Simulation summary

RbLi₂SbBr₆ (space group R3̄, rhombohedral), biaxial ε∥ = -0.8%, (0001) plane; HSE06; strain perpendicular to the (0001) plane: 0.520 %
Al₆N₂P₂SbAs (space group P1, triclinic); PET-OMAD-S (machine-learned potential); Voigt–Reuss–Hill shear modulus: 44.92 GPa; Young's modulus (Voigt–Reuss–Hill average): 116.2 GPa; maximum phonon frequency at Γ (simulation cell): 655.8 cm-1; energy relative to the composition-weighted average of Al₃NPSb and Al₃NPAs in their Cm forms: 10.97 meV atom⁻¹; νH: 0.294; polycrystalline P-wave velocity: 6.634 km/s
Hf₂Ta₂C₃N (space group Pmmm, orthorhombic); r2SCAN; DOS near EF (about ±0.2 eV): 0.207 states/eV per atom
ZnHfN₂ (space group R3̄m, rhombohedral); LDA; calculated min. direct gap: 2.575 eV
Sr₂AgSi (space group Amm2, orthorhombic); HSE06; DOS near EF (about ±0.2 eV): 0.517 states/eV per atom; average band velocity magnitude at EF: 3.943 10⁵ m/s
CuGaSSe (space group I212121), on the lattice of CuInSSe; HSE06; calculated energy band gap: 1.2 eV; vs experiment: unstrained CuGaSSe (I-42d): optical gap = 1.92 eV (temperature not clearly stated, probably 77 K, absorption)
ordered GeS₀.₅Te₀.₅ (space group R3m, rhombohedral), pressure: 2 GPa; TASK; calculated energy band gap: 0.6 eV
Mo₄Ru₃Al (space group P4/mmm, tetragonal); HSE06; DOS near EF (about ±0.2 eV): 0.704 states/eV per atom
aluminium nitride (space group F4̄3m, cubic), -1.5% [111] uniaxial strain; LDA; average volume per atom: 10 Å3/atom; vs experiment: unstrained AlN (P63mc): volume = 10.43 Å³/atom (diffraction)
CoNi₂ (space group I4/mmm, tetragonal); EAM (force field); average volume per atom: 12 Å3/atom
NaCeOsH₆ (space group F4̄3m, cubic), pressure: 8 GPa; LDA; calculated energy band gap: 0.0 eV
V₂Pd₃ (space group I4/mmm, tetragonal); BEEF-vdW; bulk modulus B0: 171 GPa